Formula; Symmetry; Theory; Magnetic moment [μB per atom]; experiment
rhombohedral MnHfF6; R-3, rhombohedral; r2SCAN+U; 0.0; -
rhombohedral TiF; R-3m, rhombohedral; r2SCAN+rVV10; 0.0; -
tetragonal NaMnAs; P4/nmm, tetragonal; r2SCAN meta-GGA; 0.0; -
triclinic VP2S6; P1, triclinic; r2SCAN+rVV10; 0.1; -
monoclinic NaMn(SeO4)2; C2/m, monoclinic; r2SCAN meta-GGA; 0.0; -
CeB2O4Cl; P-1; r2SCAN+U; 0.1; -
tetragonal Ba2YCu3O6; P4/mmm, tetragonal; r2SCAN meta-GGA; 0.0; -
FeRhTeO6; P42nm; r2SCAN+U; 0.0; -
cubic CaCu3Co4O12; Im-3, cubic; r2SCAN meta-GGA; 0.1; -
cubic Cu6ScO8; Fm-3m, cubic; r2SCAN meta-GGA; 0.1; -
orthorhombic NH4NiPO4·H2O; Pmn2_1, orthorhombic; r2SCAN+U+rVV10; 0.0; -
monoclinic MgFeCr4O8; Cm, monoclinic; r2SCAN+U; 0.1; -
MnPdO4; C2/m; r2SCAN+U+rVV10; 0.0; -
Ba2YFeO6; Fm-3m; r2SCAN+U; 0.0; -
rhombohedral NiBr2; R-3m, rhombohedral; r2SCAN+U+rVV10; 0.0; -
rhombohedral Ti2Se3; R-3, rhombohedral; r2SCAN meta-GGA; 0.2; -
monoclinic Cs6Fe2O5; C2/m, monoclinic; r2SCAN+U+rVV10; 0.0; -
monoclinic Ba2Mn(PO4)2; P2_1/c, monoclinic; r2SCAN+U; 0.0; -
tetragonal Eu2MgSi2O7; P-42_1m, tetragonal; r2SCAN meta-GGA; 1.2; saturation moment per atom 1.1 μB (powder, M(H) up to 9 T at 1.8 K)
tetragonal MgNiO2; P4/mmm, tetragonal; r2SCAN+U; 0.0; -
Cu2O(SeO3); P21/c; r2SCAN meta-GGA; 0.0; Cu2O(SeO3) (P213): net moment 0.143 μB/atom (at 2 K, by SQUID magnetometry, on a single crystal)
tetragonal GdBi2O4I; P4/mmm, tetragonal; r2SCAN meta-GGA; 0.0; -
MnPtO4; Cmmm; r2SCAN+U; 0.5; -
trigonal CaInMoF6; P-31c, trigonal; r2SCAN+U; 0.3; -
CaFeOS; P63mc; r2SCAN meta-GGA; 0.0; -
LiCaCrF6; P-31c; r2SCAN+U; 0.3; -
orthorhombic Cs2CoSe2; Ibam, orthorhombic; r2SCAN+rVV10; 0.0; -
monoclinic Ni2Te3O8; C2/c, monoclinic; r2SCAN+U; 0.0; -
usovite-type Ba2CaCuCr2F14; -; r2SCAN+U; 0.2; -
Co2Mn3O8; Pmn21; r2SCAN+U; 0.2; -
tetragonal CaFe2P2; I4/mmm, tetragonal; r2SCAN meta-GGA; 0.0; -
Sr3Cu2Fe2O5Se2; I4/mmm; r2SCAN meta-GGA; 0.0; -